First-principles data

r2SCAN predicts that CdSnAsSb (space group R3m) has an electronic density of states near the Fermi level (within about 0.2 eV) of 0.038 states/eV per atom.

HSE06 gives CsSnFBr2 (space group P2_1/m) (pressure: 1.5 GPa) a lowest zone-center optical phonon frequency (negative if imaginary) of 19.34 cm^-1.

In the lab, CaSiN2 (orthorhombic, Pbca) shows an optical gap of 4.16 eV (powder, diffuse reflection spectrum). r2SCAN gives CaSiN2 (space group Cmce) a calculated minimum direct energy gap of 2.708 eV.

r²SCAN+D3(BJ) predicts that InSb3SeTe5 (space group R3m) has a lowest zone-center optical phonon frequency (negative if imaginary) of 15.94 cm^-1.

SevenNet-0 (machine-learned potential) gives BaAg2SiSe4 (space group I222) a mean atomic volume of 27.3 Å³ per atom.

r²SCAN+SOC predicts that VPdNi2Ge2 (space group P4mm) (pressure: 15 GPa) has a mean atomic volume of 12.4 Å³ per atom.

Experiment gives unstrained ZnTiO3 (R-3) a band gap of 3.06 eV. TPSSh predicts that LN-type zinc metatitanate ([0001] axis strained uniaxially by -3%) has a calculated band gap of 3.95 eV.

PBEsol gives AgCuZnGeSe4 (space group I-4) a lowest zone-center optical phonon frequency (negative if imaginary) of 41.78 cm^-1, a κl,avg (300 K) of 2.390 W m⁻¹ K⁻¹, a basal-plane (⊥ c) lattice thermal conductivity at T = 300 K of 2.448 W m⁻¹ K⁻¹, a c-axis lattice thermal conductivity at 300 K of 2.275 W m⁻¹ K⁻¹ and a Tr(κL)/3 at 300 K with zero isotopic mass variance of 2.407 W m⁻¹ K⁻¹.

r²SCAN+SOC gives AuIn (space group P4/nmm) a mean atomic volume of 21.5 Å³ per atom.

PBEsol gives TiNiSi4 (space group P4/mmm) a bulk modulus B0 of 149 GPa.

r2SCAN predicts that HfRhP (space group F-43m) has a calculated band gap of 1.25 eV.

PBEsol gives Fe4Al3 (space group I4/mmm) (+4.5% uniaxial strain along [001]) (remark: without LO-TO splitting) a highest-frequency Γ mode without LO–TO splitting of 350 cm^-1.

HSE06 predicts that Au3Sn2In (space group P-6m2) has an electronic density of states near the Fermi level (within about 0.2 eV) of 0.275 states/eV per atom.

PBEsol gives Be2SnGeP2As2 (space group C2) a lowest zone-center optical phonon frequency (negative if imaginary) of 94.96 cm^-1.

LDA predicts that Na2In2Se3Te (space group C2) (remark: doubtful: it includes the strain energy of another functional's geometry) has a ΔHf of -0.69 eV/atom.

PBEsol predicts that B2 MnPd (space group Pm-3m) (applied [110]–[001] shear of +3.6%) (remark: not the ground state; doubtful) has a mean carrier speed at the Fermi energy of 4.896 10⁵ m/s.

In experiments on unstrained AlN (zincblende, F-43m), the band gap is 5.4 eV (indirect). evGW0@r²SCAN predicts that aluminum nitride (space group F-43m) ((001) biaxial strain, ε∥ = +2%, ε⊥ = 0) has a calculated band gap of 5.07 eV.

In experiments on TeO3 (VF3-type rhombohedral (phase I, beta-TeO3), R-3c) at ambient pressure, the band gap is 3.25 eV (powder). LDA predicts that TeO3 (space group R-3c) (at 4 GPa) has a calculated band gap of 1.80 eV.

vdW-DF-cx predicts that NbNi2 (space group Immm) ((001) biaxial strain, ε∥ = +3.6%, ε⊥ = 0) has a calculated band gap of 0.00 eV.

vdW-DF-C09 gives ordered Zr0.5Ti0.5F3 (space group Fm-3m) (remark: not the ground state) a magnetization M of 0.25 Bohr magnetons per atom.

r2SCAN predicts that TiPdPt (space group P6_3/mmc) has a mean atomic volume of 15.4 Å³ per atom.

GW (G₀W₀@r²SCAN) predicts that Rb2CaCd2Te4 (space group C2/m) (on the lattice of Cs2CaCd2Te4) has a calculated minimum direct energy gap of 2.650 eV.

PET-OMAD-S (machine-learned potential) gives Hg2GeSiBi4 (space group I-4) a ΔHf of 0.25 eV/atom.

AM05 predicts that VAgSi2 (space group P4/mmm) has a mean atomic volume of 14.2 Å³ per atom.

PBEsol predicts that TiMoNi2Zn2 (space group P-3m1) has a ΔHf of -0.24 eV/atom.

SevenNet-l3i5 (machine-learned potential) predicts that AgAlB4 (space group Immm) has a mean atomic volume of 9.9 Å³ per atom.

MACE-MPA-0 (machine-learned potential) gives lanthanum nickel borocarbide (space group I4/mmm) (remark: without LO-TO splitting) a highest-frequency Γ mode without LO–TO splitting of 1210 cm^-1.

PBEsol predicts that CuAgAl2O4 (space group I-4) has an electronic density of states near the Fermi level (within about 0.4 eV) of 0.489 states/eV per atom and a highest zone-center phonon frequency of the computed cell of 784.6 cm^-1.

HSE06 predicts that Ra2LaOsO6 (space group Fm-3m) (remark: not the ground state; without LO-TO splitting) has a highest-frequency Γ mode without LO–TO splitting of 784 cm^-1.

LDA predicts that AuInTe2 (space group I-42m) has an electron effective mass m* of 0.22 m₀.

LDA gives ZnIn2HfO6 (space group R3) (remark: doubtful: it includes the strain energy of another functional's geometry) a ΔHf of -2.36 eV/atom.

PBEsol predicts that WNi4 (space group I4/m) (remark: doubtful) has an ωp (basal plane) of 2.865 eV.